Computed values

formula, space group, case, measured, method, theoretical direct band gap [eV]
Ce2O3, P-3m1, on the r2SCAN+U structure, band gap 2.4 eV (optical measurement), LC-ωPBE, 8.67
copper iron sulfide (CuFeS₂), "I-42d, tetragonal", r²SCAN-relaxed geometry, "CuFeS2 (I-42d): smallest direct gap 0.76 eV (film, spectroscopic ellipsometry)", G₀W₀@HSE06, 1.44
Bi₂CdS₄, "C2/m, monoclinic", after r2SCAN+rVV10 structural relaxation, -, HSE06 with spin-orbit coupling, 1.69
RbSb, P212121, on the r2SCAN+rVV10 structure, band gap 0.88 eV, HSE06 hybrid DFT, 1.13
NbS2Cl2, C2/m, on the r2SCAN+rVV10 structure, -, PBEsol-1/2, 1.61
ScSI, Pmmn, -, -, optB88-vdW, 1.66
monoclinic tungsten(VI) oxide, "P2₁/c, monoclinic", r²SCAN-relaxed geometry, "smallest direct gap 3.5 eV (direct optical gap, photoelectrochemical)", HISS, 3.57
KTaO3, Pm-3m, on the r2SCAN structure, "smallest direct gap 4.15 eV (295 K, spectroscopic ellipsometry)", G₀W₀@r²SCAN, 4.60
monoclinic gallium(III) oxide, -, r²SCAN-relaxed geometry, "smallest direct gap 4.76 eV (β, monoclinic)", evGW0, 5.21
spinel ZnGa2O4, Fd-3m, -, -, AM05, 2.76
RbAg2SbS4, P3221, -, -, B3LYP, 2.12
γ-germanium(IV) nitride, "Fd-3m, cubic", -, -, r²SCAN0, 4.65
silicon (Si), -, r²SCAN-relaxed geometry, smallest direct gap 3.4 eV (300 K), r²SCANh, 3.24
thallium selenoiodide (Tl₆SeI₄), "P4/mnc, tetragonal", after r2SCAN+rVV10 structural relaxation, band gap 1.86 eV, HLE17, 2.24
potassium ferrite (KFeO₂), "Pbca, orthorhombic", -, -, r²SCANh, 4.19
CaPtO3, Cmcm, -, -, DFT-LDA, 1.36